Computed values

At the rVV10 level, C54H58Si2 [P-1] shows a V/N of 9.1 Å3/atom. As measured, it has a volume of 9.40 Å³/atom (90 K, diffraction). According to DFT-r2SCAN, the Ga-Sn-Bi compound GaSnBi [I4mm] (under biaxial strain of -1% in the (100) plane) has an average DOS within approximately ±0.2 eV of the Fermi level of 0.489 states/eV per atom, a mean magnitude of the group velocity on the Fermi surface of 11.24 10⁵ m/s, a strain energy of 1.083 meV atom⁻¹ and a direction-averaged in-plane stress σip (positive for tension) of -0.374 GPa. According to GW (G0W0@HSE06), CaCoS2O8 [C2/m] (-0.5% uniaxial strain along [100]) has a computed band gap Eg of 7.73 eV. At the r²SCAN+SOC level, nickel antimonide (Ni3Sb2) [Ibam] (under biaxial strain of +1% in the (001) plane) shows an average DOS within approximately ±0.2 eV of the Fermi level of 0.444 states/eV per atom. At the DFT-r2SCAN level, barium silicide (Ba3Si4) [Immm] shows a volumetric mass density of 4.359 g/cc, a ⟨dNN⟩ of 2.857 angstrom, an a-axis length of 4.091 angstrom, a b-axis lattice constant of 5.094 angstrom, a length of lattice vector c of 19.16 angstrom and a d_avg (Si site to first-shell neighbours) of 2.419 angstrom. According to MACE-MPA-0 (machine-learned potential), Ni3GeSe4 [Fmm2] has a V/N of 19.8 Å3/atom. According to rVV10, Ge2H12Ga2N2 [P2_1/c] has an orientationally averaged effective hole mass (harmonic average) of 1.358 m₀. According to DFT-PBEsol, Mg2Hg2SSe3 [P3m1] (remark: without LO-TO splitting) has a highest Γ-point phonon frequency of 341 1/cm.